Computed values

r²SCAN predicts that orthorhombic CdInSbTe in Pmm2, orthorhombic has an E_f of -0.35 eV atom⁻¹.
r²SCAN predicts that a (100) slab of cubic perovskite BaMoO3 has a r²SCAN adsorption energy E_ads of molecularly adsorbed H2 of -0.13 eV.
r²SCAN gives a (001) slab of stannite-type Cu2ZnSiTe4 (remark: on (001), next to Cu and Te) a r²SCAN barrier height E_b for dissociative chemisorption of gaseous H2 of 1.757 eV, a r2SCAN dissociative adsorption energy of H2 (adjacent fragments) of 1.67 eV and a transition-state energy E_TS for dissociative adsorption of H2 (r²SCAN) of 1.76 eV.
r²SCAN gives orthorhombic Mg2Co5B4 in Pbam, orthorhombic a calculated bandgap energy of 0.00 eV.
r²SCAN gives tetragonal Cu16Cd8TiSn7Te32 in I-42m, tetragonal a volume of 30.1 Å³ per atom.
r²SCAN+rVV10 gives hexagonal VW7Se16 in P-6m2, hexagonal (remark: the magnetic order is undecided) a net magnetic moment μ of 0.02 μ_B/atom.
r²SCAN+rVV10 predicts that the (211) surface of Ba3BiO in Pm-3m has a work function φ of 2.39 eV.
r²SCAN predicts that a (021) slab of orthorhombic HfZrCuSi4 in Cmcm, orthorhombic has a work function φ of 4.61 eV.
LDA predicts that orthorhombic TiNb3C4 in Cmmm, orthorhombic has a volume of 10.6 Å³ per atom.
GGA-PBEsol gives orthorhombic Ti3AsN in Cmcm, orthorhombic a crystallographic density D_x of 5.97 g/cm³, a signed distance to the hull of all other phases (positive above) of -44 meV atom⁻¹ and a D(E_F) of 0.47 per eV per atom.
r²SCAN+rVV10 gives a neutral Cu-site vacancy in tetragonal Cu4HfTe4 in I-42m, tetragonal a vacancy-induced change in total magnetic moment of 0.00 μ_B.
an optimally tuned hybrid (PBE-based, with a spin-orbit correction) gives orthorhombic CaZrO3 in Pnma a calculated E_g,dir − E_g,fund (OT hybrid functional) of 0.00 eV.
r²SCAN+rVV10 gives Ag2WSe4 in I-42m a crystallographic density D_x of 6.38 g/cm³, a signed distance to the hull of all other phases (positive above) of 94 meV atom⁻¹ and a cohesive energy per atom of 3.88 eV atom⁻¹.
r²SCAN gives the (010) surface of Zr2Tc in Cmcm a specific surface energy of 2.11 J/m².
r²SCAN+rVV10 gives a (011) slab of wurtz-kesterite Li2ZnSnS4 a specific surface energy of 0.48 J/m².
r²SCAN predicts that cubic FePdSb6 in Pn-3, cubic has a G-modulus of 58 GPa and a Young modulus of 143 GPa.
r²SCAN predicts that tetragonal Cd4Zn11TiSe16 in I-42m, tetragonal (remark: the magnetic order is undecided) has a net magnetic moment μ of 0.06 μ_B/atom.
an optimally tuned hybrid with spin-orbit coupling gives monoclinic GeNb2O6 in C2/c, monoclinic a calculated bandgap energy of 3.11 eV.
r²SCAN+rVV10 predicts that a neutral Se vacancy in Rb2PdSe2 in Immm (Se-rich) has an energy of formation of 2.85 eV.
r²SCAN+rVV10 predicts that NaCl-type LaS has a volume of 25.2 Å³ per atom. When LaS (Fm-3m) is measured, the volume is 25.08 Å³/atom (diffraction).
r²SCAN predicts that the (001) surface of Ba5In4Bi5 in P4nc has a r²SCAN adsorption energy E_ads of molecularly adsorbed NH3 of -0.56 eV.
HSE gives tetragonal Li2CaGeO4 in I-42m, tetragonal a calculated bandgap energy of 6.18 eV.
r²SCAN gives a (001) slab of orthorhombic La4AuGe3 in Pmm2, orthorhombic a specific surface energy of 0.66 J/m².
r²SCAN predicts that orthorhombic GdCd5 in Cmmm, orthorhombic has an E_f of -0.20 eV atom⁻¹.